DFT results

formula; space group; case; method; remark; result; measured
cubic Ho-Ni-Ga compound Ho3Ni6Ga2; No. 229; -; r2SCAN; 4f moments left out; net moment 0.00 μB/atom; -
trigonal MgTa2O6 (magnesium tantalum oxide); No. 149; -; HSE06; -; "calculated least direct gap 4.97 eV; calculated band gap with spin-orbit coupling 4.94 eV; density 7.67 g/cm³; energy above competing phases 51 meV/atom"; MgTa2O6 (P42/mnm): band gap = 4.28 eV (absorption edge in optical transmission), optical gap = 4.28 eV (at an unstated temperature, from the absorption edge in transmission, on a single crystal)
hexagonal RbHf2Zr3N6 (rubidium hafnium zirconium nitride); No. 187; -; r2SCAN; -; net moment 0.00 μB/atom; -
triclinic TeSe; No. 1; (110) facet; r²SCAN+rVV10; -; surface energy 0.24 J/m2; -
spinel AlV2O4; No. 227; (111) facet; r2SCAN; -; surface energy 2.22 J/m2; -
TiTaO3F3; Pnma; -; r²SCAN+rVV10; -; calculated band gap 3.11 eV; -
TlNbO3; P4mm; -; r²SCAN+rVV10; -; calculated band gap 1.47 eV; -
tetragonal Ag2ZnBe3Al2Te8; No. 81; -; HSE06 with spin-orbit coupling where it matters, at 300 K; -; density-of-states mass of the holes in HSE06 0.69 mₑ; -
orthorhombic Sr2CoAlO5 (strontium cobalt aluminum oxide); No. 46; (310) facet; r2SCAN; may be polar; surface energy 1.10 J/m2; -
Sr5As2O8; Pmn21; -; HSE06; -; calculated band gap 4.29 eV; -
triclinic Li7Cu(SO4)4·4H2O; No. 1; -; r2SCAN; -; "shear modulus 18 GPa; Young's modulus 45 GPa"; -
monoclinic KNb3O8 (potassium niobium oxide); No. 11; -; HSE06; -; energy of formation -2.69 eV/atom; -
BaTa6Re4As4; P4/mmm; -; r²SCAN+rVV10; -; "density 13.06 g/cm³; energy above competing phases 143 meV/atom; cohesive energy 6.94 eV/atom; states at Fermi level 0.36 per eV per atom"; -
anti-K2NiF4-type Sr4Sb2O; -; -; the study of doping limits (r²SCAN+rVV10, against HSE06's band edges); -; "p-type doping limit above the valence-band top -0.39 eV; n-type doping limit below the conduction-band bottom -0.61 eV"; -
rhombohedral La2SbTe; No. 166; -; LDA; -; bulk modulus 64 GPa; -
LiBaAl3N4; P42/m; -; G0W0 with the Bethe-Salpeter equation (from r²SCAN); estimated for the indirect exciton, with the direct one at 3.85 eV; calculated optical gap by G0W0 and the Bethe-Salpeter equation 3.70 eV; -